Simulation summary

Compound, Space group, Case, Theory, Remark, Result, expt.
BaAl2Ge2, Pnma, -, r2SCAN+rVV10, -, average volume per atom 24 A^3/atom, volume 23.98 Å³/atom (diffraction)
InSbSe4, P2/m, "temperature: 900, bands: hse06, doping: 20", "Boltzmann transport at a constant relaxation time (r2SCAN's bands fitted to HSE06's, with spin-orbit coupling)", -, "Seebeck coefficient at 900 K and a hole concentration of 10²⁰ cm⁻³ in the constant relaxation time approximation 111 μV/K; transport effective mass of holes for p = 10²⁰ cm⁻³ at 900 K 1.00 m0; Nv*K* for holes (p = 10²⁰ cm⁻³, T = 900 K) 2.2; (S²σ)_max for hole doping (CRTA, τ = 10 fs, T = 900 K) 45.7 μW/(cm K²); maximum p-type power factor along the best axis at 900 K (τ = 10 fs) 53.6 μW/(cm K²); ratio of the maximum p-type power factor along the best axis to the worst-axis power factor at the same carrier concentration and 900 K 1.3", -
Ag6ZnIn2, P4_2/mnm, -, r²SCAN, -, theoretical electronic band gap 0.0 eV, -
ilmenite NaSbO3, -, -, "MPB, on r2SCAN with the gap of HSE06", -, shortest anomalous-dispersion wavelength λ_min of a waveguide 647 nm, -
VCo4Ga3 (001), I4/mmm, -, r²SCAN, -, surface energy 2.2 J/m^2, -
MgTi3Co4, R-3m, -, r²SCAN, -, calculated density 6.34 g cm⁻³; energy relative to competing phases 9 meV/atom; atomization energy per atom 4.63 eV per atom; Fermi-level density of states 0.33 per eV per atom, -
Ga2TeSe2, Cc, -, G0W0 with spin-orbit coupling, -, theoretical electronic band gap 1.5 eV, -
orthorhombic BiVO4, -, -, r2SCAN+rVV10, -, calculated density 6.85 g cm⁻³; energy relative to competing phases 14 meV/atom; atomization energy per atom 5.31 eV per atom, density 6.57 g/cm³ (pucherite)
In2AlN3, Cmc2_1, -, Boltzmann equation in r2SCAN+rVV10, -, ratio of maximum to minimum directional lattice thermal conductivity at room temperature from the Boltzmann transport equation with the r2SCAN functional 1.19; lowest principal lattice thermal conductivity at room temperature from the phonon Boltzmann equation with r2SCAN force constants 45.12 W/mK; mean fractional phonon linewidth ⟨Γ/ω⟩ at room temperature from vdW-corrected r²SCAN 0.4 %; orientation-averaged phonon thermal conductivity at room temperature from r²SCAN Boltzmann transport calculations 49.97 W/mK, -
Ga4Te3, Pnnm, -, "AMSET without the carriers' screening of phonons (r2SCAN's bands fitted to HSE06's, with spin-orbit coupling)", -, "AMSET hole drift mobility at T = 600 K 82 cm2/V·s; AMSET-calculated p-type power factor maximized over carrier concentration at 600 K 6.8 μW/(cm K²); p-type Seebeck coefficient S (10¹⁹ cm⁻³, 600 K, AMSET) 232 μV/K; maximum p-type thermoelectric figure of merit at 600 K (assumed κL) 0.35; AMSET hole mobility along the second-best axis at 600 K 85 cm2/V·s; 1/τ_POP (holes, pure crystal, 600 K) 69.4 per ps", -
AuAlSe2, I-42d, -, G0W0 from r2SCAN (with r2SCAN's spin-orbit coupling added), -, "theoretical direct bandgap Eg,dir (G0W0 with SOC) 1.27 eV; theoretical Eg,dir − Eg (G0W0+SOC) 0.00 eV", -
SrB4O7 (110), Pmn2_1, -, r2SCAN+rVV10, -, surface energy 1.3 J/m^2, -
VWNi6, P4/mmm, -, r²SCAN, the magnetic order is undecided, net magnetization 0.0 Bohr magnetons per atom, -
InAlTe3, Cc, -, r²SCAN, -, "r2SCAN electron-phonon coupling constant λ at a doping of 0.05 electrons per atom 1.662; α²F-weighted log-average phonon energy from r2SCAN with 0.05 excess electrons per atom 4.7 meV; superconducting Tc from an anisotropic r2SCAN calculation with 0.05 extra electrons/atom 7.6 K; SC transition temperature (r2SCAN, electron-doped, 0.05 e⁻/atom) 7.5 K", -
GaAl4Sb5, Imm2, -, "AMSET without the carriers' screening of phonons (r2SCAN's bands fitted to HSE06's, with spin-orbit coupling)", -, "AMSET hole drift mobility at T = 600 K 213 cm2/V·s; AMSET-calculated p-type power factor maximized over carrier concentration at 600 K 34.4 μW/(cm K²); p-type Seebeck coefficient S (10¹⁹ cm⁻³, 600 K, AMSET) 331 μV/K; maximum p-type thermoelectric figure of merit at 600 K (assumed κL) 1.18; AMSET hole mobility along the second-best axis at 600 K 209 cm2/V·s; 1/τ_POP (holes, pure crystal, 600 K) 17.9 per ps", -
Hg2ZnSe3 (100), Imm2, -, r²SCAN, -, surface energy 0.2 J/m^2, -
Y3As2Se, Immm, -, r²SCAN, -, "ħω_p (r²SCAN) 4.26 eV; r2SCAN resistivity of a square wire of width 8 nm at room temperature 32.9 μΩ cm; ρph(77 K) from Ziman's formula with r2SCAN 2.40 μΩ cm; electron transport lifetime τtr at room temperature (Drude model, r2SCAN) 15.9 fs; phonon-limited temperature coefficient of resistivity α (r2SCAN, 300 K) 0.365 % per K; ratio of the largest to the smallest principal resistivity calculated with r2SCAN 1.07", -
Sc3BO6 (121), Pnma, -, r²SCAN, -, surface energy 1.4 J/m^2, -
Rb2Mn3O4 (010), C2/c, -, r²SCAN, -, surface energy 0.5 J/m^2, -
HgZn2Se3, Cc, -, r²SCAN, -, "a-axis lattice thermal conductivity at room temperature (r2SCAN, phonon BTE) 1.67 W/mK; component of the lattice thermal conductivity tensor along b at room temperature (DFT-r2SCAN, BTE) 1.36 W/mK; c-axis lattice thermal conductivity at room temperature from the Boltzmann transport equation with r2SCAN 1.76 W/mK; mean free path above which phonons carry half of the heat at room temperature (Boltzmann transport, r²SCAN) 55.7 nm; isotope-pure κph at room temperature, averaged over directions (BTE, r2SCAN) 1.60 W/mK; fractional four-phonon contribution to the inverse lifetime of heat-carrying phonons at room temperature from Boltzmann transport theory at the r2SCAN level 23.5 %", -
ScMgIn, P-62m, -, r2SCAN+rVV10, -, width of the photon-energy range with indefinite permittivity 0.00 eV; CIELAB chroma C*ab 4; lightness L* 81; color coordinate a* 2; colour coordinate b* 4; lowest principal plasma energy 1.52 eV, -
Cu2CdGeTe3S, Cm, -, HSE06, -, theoretical Eg (direct) 0.83 eV, -
MgSc2O4, Fd-3m, -, r²SCAN, -, net magnetization 0.0 Bohr magnetons per atom, -
CrB-type VB, Cmcm, (130) surface, PBEsol, -, surface energy 4.3 J/m^2, -